Calculations on Ta₂YLaO₈ [I4̄, no. 82] with DFT (r2SCAN) yield a ΔEf of -3.55 eV per atom.
With DFT-PBEsol, we obtain for Mo₆WNb₂ [C2/m, no. 12] an a of 13.04 angstrom, a b-axis length of 4.462 angstrom, a unit-cell edge length c of 5.248 angstrom, a density ρ of 11.04 g/cc, an average nearest-neighbour interatomic distance of 2.723 angstrom and a β (conventional cell) of 111.4 deg.
With DFT-PBEsol, we obtain for Sn₄Cu₂Ni [R3̄m, no. 166] (under biaxial strain of -3% in the (0001) plane) a mean atomic volume of 18.6 Å^3/atom.
Calculations on zirconium silicate [R3̄m, no. 166] with LAK yield a mean atomic volume of 9.6 Å^3/atom. In the lab, ZrSiO4 (I41/amd) shows a volume of 10.95 Å³/atom (diffraction).
Calculations on Ag₃SO₃F₃ [R3, no. 146] with DFT (r2SCAN) yield a mean atomic volume of 16.5 Å^3/atom.
With PET-OMAD-S (machine-learned potential), we obtain for Pt₂RhRu₅ [P3m1, no. 156] (under uniaxial strain of +2.25% in the [112̄0] direction) an energy difference ΔE with respect to the unstrained lattice of 8.366 meV atom⁻¹ and a uniaxial stress (tension positive) of 8.298 GPa.
Calculations on MnYSb₂ [P4/nmm, no. 129] with AM05 (remark: doubtful: it includes the strain energy of another functional's geometry) yield a ΔEf of -0.52 eV per atom.
Calculations on NiTa₇ [I4/mmm, no. 139] with PET-OMat-S (machine-learned potential) yield a ΔEf of 0.01 eV per atom.